Computed values

Formula	Space group	System	Theory	Remark	Ionisation energy [eV]	observed
rhombohedral BiSbSeTe2	R3m	freestanding sheet, 3 layers thick	PBE+D3(BJ)	doubtful	4.94	-
WSTe	-	freestanding sheet	DFT-PBE	doubtful	5.69	-
Cd2SSe	R3m	(11-20) surface, 4.3 Å film	DFT-HSE06	-	6.47	-
MgCdCl4 (magnesium cadmium chloride)	-	freestanding sheet	revPBE+D3	-	7.85	-
orthorhombic GeSiO4	Pmn2_1	(010)-oriented surface, 8.7 Å thick layer	HSE06@PBE	-	9.79	-
monoclinic In2Ga2AlP5 (indium gallium aluminum phosphide)	Cm	(010)-oriented surface, 7.9 Å thick layer	HSE06@PBE	-	5.85	-
zinc-blende ZnS	-	(110)-oriented surface, 15.1 Å thick layer	DFT-PBEsol	-	6.03	ionisation energy = 7.5 eV ((110) face, photoemission)
β-SiC	-	(110)-oriented surface, hydrogen-terminated film, 9.3 Å thick	DFT (LDA)	-	5.23	-
monoclinic PtSnS2Se2	C2/m	freestanding sheet, 2 layers thick	DFT (LDA)	-	5.54	-
W2MoS3Te3	-	freestanding sheet	DFT-HSE06	doubtful	6.14	-
H4MgCdO4	C2/m	sheet, 2 layers	r²SCAN+D4	-	4.28	-
monoclinic Sn4Se5S3	Cm	freestanding sheet, 2 layers thick	rVV10	doubtful	6.11	-